According to r²SCAN+rVV10, CaPb$_{3}$I$_{2}$Br$_{6}$ [C2/m] has a volume of 37 Å³/atom.
At the r²SCAN level, TiCrAlC (titanium chromium aluminum carbide) [P$\bar{3}$m1] shows a volume of 12 Å³/atom.
At the r²SCAN level, Pb$_{2}$CdOsO$_{6}$ (lead cadmium osmium oxide) [P2$_{1}$/c] shows a volume of 14 Å³/atom.
According to r²SCAN, ordered Ba$_{0.5}$Sr$_{0.5}$Pt [Amm2] has a volume of 28 Å³/atom.
According to r²SCAN, Fe14RhIr [P4/mmm] has a volume of 12 Å³/atom.
At the r²SCAN level, the Ti-Mn-Ir compound TiMnIr$_{2}$ [Fm$\bar{3}$m] shows a volume of 14 Å³/atom.
According to r²SCAN, Y2NiAl8 [P4/mmm] has a volume of 18 Å³/atom.
At the r²SCAN level, the Co-Pd-Ga compound Co$_{4}$PdGa$_{5}$ [P4/mmm] shows a volume of 12 Å³/atom.
At the r²SCAN+rVV10 level, CsHBrF [Pm] shows a volume of 25 Å³/atom.
At the r²SCAN+rVV10 level, C$_{14}$H$_{9}$CuN$_{6}$S [P$\bar{1}$] shows a volume of 10 Å³/atom.
At the r²SCAN+rVV10 level, BaAg$_{2}$Cl$_{6}$ (barium silver chloride) [Immm] shows a volume of 26 Å³/atom.
At the r²SCAN+rVV10 level, CaTi$_{4}$Te$_{8}$ (calcium titanium telluride) [R$\bar{3}$m] shows a volume of 30 Å³/atom.
According to r²SCAN, the Sr-Al-Sn compound SrAlSn [P6$_{3}$/mmc] has a volume of 29 Å³/atom.
At the r²SCAN level, NiZnGa2 [Cmcm] shows a volume of 14 Å³/atom.
At the r²SCAN+U level, MnZr$_{2}$TaO$_{8}$ (manganese zirconium tantalum oxide) [C2/m] shows a volume of 12 Å³/atom.
When Na3MoCl6 (P-31c) is measured, the volume is 25.05 Å³/atom (293 K, diffraction). According to r²SCAN+U+rVV10, Na$_{3}$MoCl$_{6}$ (sodium molybdenum chloride) [P$\bar{3}$1c] has a volume of 24 Å³/atom.
Experimentally, AlMo4S8 (F-43m) has a volume of 17.65 Å³/atom (diffraction). At the r²SCAN level, AlMo4S8 [F-43m] shows a volume of 18 Å³/atom.
According to r²SCAN, VMnIrGa [I-4m2] has a volume of 14 Å³/atom.
At the r²SCAN level, Sc$_{3}$Hf$_{3}$MnTe$_{2}$ (scandium hafnium manganese telluride) [P$\bar{6}$2m] shows a volume of 22 Å³/atom.
According to r²SCAN+rVV10, C$_{8}$H$_{20}$N$_{22}$O$_{6}$ [P$\bar{1}$] has a volume of 9 Å³/atom.
At the r²SCAN level, Sr$_{6}$GaSi$_{2}$ (strontium gallium silicide) [Immm] shows a volume of 36 Å³/atom.
At the r²SCAN level, La$_{2}$Rh$_{2}$Sb (lanthanum rhodium antimonide) [P4/mbm] shows a volume of 23 Å³/atom.
At the r²SCAN level, Sr$_{3}$ZrSi$_{2}$O$_{9}$ [P2$_{1}$/c] shows a volume of 14 Å³/atom.
According to r²SCAN, CsK2PdF6 [P21/c] has a volume of 19 Å³/atom.
In the lab, K2SbF5 (Cmcm) shows a volume of 17.31 Å³/atom (diffraction). According to r²SCAN, K2SbF5 [Cmcm] has a volume of 17 Å³/atom.
At the r²SCAN+rVV10 level, Rb$_{3}$Np$_{3}$ZrSe$_{8}$ (rubidium neptunium zirconium selenide) [R$\bar{3}$m] shows a volume of 33 Å³/atom.
According to r²SCAN+rVV10, pentahydrite (MgSO$_{4}$·5H$_{2}$O) has a volume of 8 Å³/atom.
According to r²SCAN, RhIr [P4/mmm] has a volume of 14 Å³/atom.
Experimentally, Ba7SiO4(BO3)3Br (P63mc) has a volume of 16.14 Å³/atom (296 K, diffraction). At the r²SCAN level, Ba7SiO4(BO3)3Br [P63mc] shows a volume of 16 Å³/atom.
At the r²SCAN level, the La-Pd-Au compound La$_{2}$PdAu [Amm2] shows a volume of 27 Å³/atom.
According to r²SCAN+rVV10, KCuAl$_{2}$Cl$_{8}$ (potassium copper aluminum chloride) [R$\bar{3}$] has a volume of 24 Å³/atom.
At the r²SCAN level, the La-Ru compound La$_{4}$Ru [I4$_{1}$/amd] shows a volume of 35 Å³/atom.